Calculations on Mg2RhH6 (Fm-3m) (compare: mixture) with BEEF-vdW against the same mixture yield an energy in BEEF-vdW above the mixture of its competing phases of 89 meV per atom.
With DFT (PBE), we obtain for cubic PbCl4 (lead tetrachloride) (I-43m) a density of 2.15 g/cm³ and a cohesive energy of 2.39 eV/atom.
Calculations on RhAuSn2 (P-3m1) with r2SCAN meta-GGA yield a bulk modulus of 119 GPa.
Calculations on monoclinic Ca2Mn3O8 (C2/m) with r²SCAN+U yield a volume of 11.5 Å³/atom. In experiments on it, the volume is 11.53 Å³/atom (diffraction).
With r2SCAN meta-GGA, we obtain for trigonal PdSn2Bi (P-3m1) a net moment of 0.00 μB/atom.
Calculations on monoclinic Zr2Mn3Fe (C2) with r2SCAN meta-GGA yield a largest atomic moment of 3.11 μB, a magnetisation of 0.00 T, a size of the spin polarisation at Fermi level of 0.0 % and a lead of parallel spins over the best other order of -27 meV per magnetic atom.
With PBEsol+DMFT at 600 K, paramagnetic, we obtain for MnSn(BO3)2 (R-3) a largest instantaneous local moment along one axis by DMFT of 4.89 μB, a paramagnet's largest lasting local moment along one axis by DMFT of 4.9 μB and a gap of the paramagnet by DMFT of 4.0 eV.
With HSE06 hybrid DFT, we obtain for yellow-phase rubidium tin iodide a calculated least direct gap of 1.33 eV.
Calculations on hexagonal Tm2WOs3 (P63/mmc) (treated as non-magnetic) with DFT (PBE) yield a bulk modulus of 208 GPa.
With HSE06 hybrid DFT, we obtain for monoclinic ordered Hf0.5Zr0.5I2 (Pm) a calculated band gap of 0.89 eV.
Calculations on monoclinic LiLaSnP2 (P21/c) with r2SCAN meta-GGA yield a calculated least direct gap of 0.83 eV.
Calculations on MnFe2As3 (P63/mcm) with r2SCAN meta-GGA yield a calculated band gap of 0.00 eV.
With DFT (PBE), we obtain for orthorhombic BaLaDyMgS5 (Cmc21) an energy above competing phases of 18 meV/atom.
Calculations on orthorhombic ordered HfBr1.5Cl1.5 (Pmmn) with r²SCAN+rVV10 yield an energy of formation of -1.75 eV/atom.
Calculations on Li2CdSi (P2/m) with r2SCAN meta-GGA yield a bulk modulus of 40 GPa.
Calculations on orthorhombic LiBePO4 (lithium beryllium phosphate) (Pna21) with r2SCAN meta-GGA yield an energy of formation of -2.69 eV/atom.
With HSE06 hybrid DFT, we obtain for rhombohedral Y2Te2Se (R-3m) a calculated band gap of 1.40 eV.
With r²SCAN+rVV10, we obtain for Ba3FeN3 (P63/m) a volume of 22.0 Å³/atom.
Calculations on AlV2S4 (I-4m2) with r2SCAN meta-GGA yield a net moment of 0.00 μB/atom.
With r2SCAN meta-GGA, we obtain for tetragonal ordered Sr1.5Ca1.5Cd (P4/mmm) a volume of 39.8 Å³/atom.
Calculations on cubic Tl3TaTe4 (I-43m) with r²SCAN+rVV10 yield a net moment of 0.00 μB/atom.
With r2SCAN meta-GGA, we obtain for rhombohedral HfTi2Ni9 (R-3m) an energy of formation of -0.47 eV/atom.
With HSE06 hybrid DFT, we obtain for triclinic CsSnBr3 (cesium tin bromide) (P-1) a calculated least direct gap of 1.81 eV.
With HSE06 hybrid DFT, we obtain for ilmenite-type magnesium metastannate (R-3) a calculated band gap of 4.60 eV. In the lab, MgSnO3 (phase not stated) shows an optical gap of 3.38 eV (film, direct allowed, spray-deposited from 1:1 Mg:Sn solution, annealed at 500 C, Tauc plot).